Ba5Ho8Mn4O21 (I4/m): theory against experiment

Volume. Calculations give 14.35 Å³/atom with r²SCAN+U. Experiment gives 14.50 Å³/atom (diffraction).